Computed values

compound, symmetry, expt., functional, remark, mean atomic volume [Å³ per atom]
Be2SiO4, R-3, volume 8.82 Å³/atom (diffraction), r2SCAN+D3, -, 8.7
strontium tetraborate (SrB4O7), Pmn21, volume 8.37 Å³/atom (diffraction), HSEsol, -, 8.2
Ce7Ni3, P63mc, -, revPBE+D3, it relaxed far from the starting structure, 21.8
Ni2TiSn, Fm-3m, volume 14.11 Å³/atom (diffraction), vdW-DF2, -, 15.4
ScAg2, I4/mmm, -, r2SCANh, -, 18.5
YNiAl2, Cmcm, -, HSEsol, -, 17.3
CaWO4, I41/a, "volume 13.02 Å³/atom (298 K, diffraction)", PBE+U, -, 13.5
gaspéite (nickel carbonate), -, volume 9.05 Å³/atom (diffraction), rVV10, -, 9.2
lanthanum oxytelluride (La2O2Te), I4/mmm, volume 22.13 Å³/atom (diffraction), PBE, -, 22.6
cubic Laves phase HfV2, -, volume 16.87 Å³/atom (diffraction), "PET-OMATPES (a learned potential that was trained on r2SCAN), at its own relaxed structure and not DFT's", in space group I4_1/amd, 16.6
tetragonal iron telluride, P4/nmm, FeTe (P63/mmc): volume 17.67 Å³/atom (diffraction), r2SCAN, -, 26.7
spinel CdCr2Se4, Fd-3m, volume 22.07 Å³/atom (diffraction), optB88-vdW, -, 22.8
ErPt2, Fd-3m, volume 18.11 Å³/atom (diffraction), "PET-OMat (a learned potential that was trained on PBE), at its own relaxed structure and not DFT's", -, 18.7
Mg3(BO3)2, Pnnm, volume 9.29 Å³/atom (diffraction), RPBE, -, 9.9
zinc bromide (ZnBr2), I41/acd, volume 29.42 Å³/atom (diffraction), r2SCAN0, -, 31.3
beta-NbPt3, -, volume 15.35 Å³/atom (diffraction), B3LYP, -, 16.2
Heusler Cu2MnIn, -, volume 15.02 Å³/atom (diffraction), HSE06, -, 15.5
C-type scandium oxide, -, "volume 11.89 Å³/atom (296 K, diffraction)", SCAN, -, 11.8
CaI2, P-3m1, -, r2SCAN, -, 42.7
orthorhombic chromium monoboride, -, volume 8.55 Å³/atom (diffraction), LDA, -, 7.9
CsSbSe2, P21/c, volume 35.65 Å³/atom (diffraction), optB86b-vdW, -, 35.1
SrMn2As2, P-3m1, -, r2SCAN+rVV10, -, 22.9
defect chalcopyrite CdGa2S4, I-4, volume 22.37 Å³/atom (diffraction), PBEsol, -, 22.2
CsCeCdSe3, Cmcm, "volume 32.91 Å³/atom (153 K, diffraction)", r2SCAN, -, 34.1
blue bronze K3Mo10O30, -, volume 14.08 Å³/atom (diffraction), vdW-DF-cx, -, 14.2
TiAu2, I4/mmm, volume 16.74 Å³/atom (diffraction), rev-vdW-DF2, -, 16.9
potassium iodide (KI), Fm-3m, volume 43.78 Å³/atom (diffraction), B3LYP, -, 47.8
manganese bismuth telluride (Bi2MnTe4), R-3m, volume 31.69 Å³/atom (diffraction), optB86b-vdW, -, 31.5
lithium hydroxide (LiOH), P4/nmm, volume 9.08 Å³/atom (diffraction), PBEsol, -, 8.9
rock-salt VN, Fm-3m, volume 8.79 Å³/atom (diffraction), r2SCAN, -, 9.0
Cs2PdSe8, I41/acd, -, revPBE, -, 40.9
Heusler Ni2HfAl, Fm-3m, -, AM05, -, 13.6